Calculated properties

When rocksalt titanium mononitride (Fm-3m) is calculated with DFT (PBEsol), the cell volume per atom is 9.3 Å3/atom. In experiments on it, the volume is 9.51 Å³/atom (diffraction).
We ran TPSS on YMg (Pm-3m) (on the lattice of YIr) and found that its electronic density of states near the Fermi level (within about 0.2 eV) is 0.823 states/eV per atom and its Fermi-surface average of vF is 3.547 10⁵ m/s.
When boron nitride (BN) (F-43m) is calculated with DFT (PBE), the isotropic shear modulus μ (Hill approximation) is 381.6 GPa, the polycrystalline Young's modulus (Hill) is 852.8 GPa, the second-order elastic constant C11 is 779.5 GPa, the second-order elastic constant C12 is 167.5 GPa and the second-order elastic constant C44 is 442.2 GPa. As measured, it has a shear modulus of 399 GPa (zincblende, single crystal, Brillouin scattering), a Young's modulus of 850 GPa (cubic, ceramic, 298 K), a C11 of 820 GPa, a C12 of 190 GPa (cubic (c-BN)) and a C44 of 480 GPa (cubic).
When CrB-type CaSi (Cmcm) is calculated with PBE+D3(BJ), the cell volume per atom is 22.7 Å3/atom. When it is measured, the volume is 24.22 Å³/atom (diffraction).
We ran DFT-LDA on half-Heusler TiNiGe (F-43m) (remark: without LO-TO splitting) and found that its highest Γ-point phonon frequency is 296 1/cm.
When Ti2Cd (I4/mmm) (+1.6% equibiaxial strain in (001), other strain components zero) is calculated with r2SCAN meta-GGA (remark: without LO-TO splitting), the highest Γ-point phonon frequency is 273 1/cm.
We ran HSE06@PBE on 2H-tin(IV) sulfide (P-3m1) (remark: doubtful: the step to a band edge, which was taken from another method's bands, may not hold here) and found that its calculated bandgap energy is 2.03 eV. Measurements on it find a band gap of 2.28 eV (single crystal, 300 K, indirect, XPS and IPES).
We ran GW (G0W0 from PBE) on Nowotny–Juza lithium zinc phosphide (P = 8 GPa) and found that its calculated lowest direct bandgap is 2.933 eV.
We ran r2SCAN meta-GGA on Cd2ZnSeTe2 (I-4m2) and found that its calculated bandgap energy is 1.07 eV.
We ran DFT (PBEsol) on WC-type tantalum mononitride and found that its electronic density of states near the Fermi level (within about 0.2 eV) is 0.036 states/eV per atom, its isotropic shear modulus μ (Hill approximation) is 256.1 GPa, its polycrystalline Young's modulus (Hill) is 622.6 GPa, its second-order elastic constant C11 is 673.6 GPa, its second-order elastic constant C12 is 218.8 GPa and its second-order elastic constant C13 is 161.9 GPa. Measurements on TaN (hcp) find a Young's modulus of 575.6 GPa.
We ran r2SCAN+D4 on Ga4Sb3P (P-43m) and found that its mixing energy relative to GaSb and GaP in the F-43m structure is 52.70 meV atom⁻¹.
We ran DFT (PBE) on IrSn2 (Fm-3m) and found that its electronic density of states near the Fermi level (within about 0.2 eV) is 0.480 states/eV per atom.